Calculated properties

crystal  symmetry  case  expt.  theory  remark  calculated smallest direct gap [eV]
Ba$_2$ZrTiO$_6$  Fm$\bar{3}$m  +3% uniaxial strain along [001]  -  hybrid DFT (HSE06)  -  3.829
SrSnTi$_2$O$_6$  P4/mmm  on the lattice of SrSnZr2O6  -  r²SCAN0  -  3.801
elpasolite Cs$_2$LiYCl$_6$  -  -  band gap = 7.5 eV (estimate from optical spectroscopy)  GLLB-SC  -  8.431
CuPt-type InGaP$_2$  -  +1% biaxial strain in the (0001) plane  unstrained Ga0.5In0.5P (CuPt-ordered, R3m): band gap = 1.85 eV (298 K, ordered alloy, smallest gap observed)  HSE06@PBE  -  1.141
W2MoO9  Cmmm  -1.6% biaxial strain in the (001) plane  -  DFT (PBEsol)  -  1.086
W$_4$S$_5$Se$_3$  Pm  Pm order with 35% unlike pairs  -  DFT (PBEsol)  -  1.092
AlInO3  R-3c  -  -  TPSS  -  2.031
SnSi$_7$C$_8$  R3m  -  -  DFT (PBEsol)  doubtful: the gap is so narrow that the bands may be crossed or inverted  1.763
WMoO$_6$  -  2D form, -3% biaxial strain in its plane  -  LAK  -  1.438
Pb$_2$SSe  R$\bar{3}$m  -  PbS0.5Se0.5 (alloy, Fm-3m): band gap = 0.33 eV (300 K)  GW (G0W0 from PBE)  -  0.823
WMoS$_2$Se$_2$  Cm  +2.4% shear strain between [010] and [001]  WMoS2Se2 (alloy, P63/mmc): optical gap = 1.74 eV (nanostructure, UV-Vis absorbance)  GFN1-xTB (tight binding)  doubtful: it relaxed to a cell whose proportions differ from the given one's by over 8%  1.618
Ga$_2$AlPAs$_2$  P3m1  +1% biaxial strain in the (0001) plane  -  GW (G0W0 from PBE)  -  1.304
Hf3ZrO8  P-4m2  +0.5% uniaxial strain along [100]  -  DFT (PBE)  -  4.334
WMo$_3$Te$_8$  Imm2  at 1.5 GPa  -  r²SCAN+rVV10  -  1.049
Ba3Ti2SnO9  Cmmm  -  -  DFT (PBE)  -  2.337
YScInN$_3$  P3m1  -  -  DFT (PBE)  -  2.064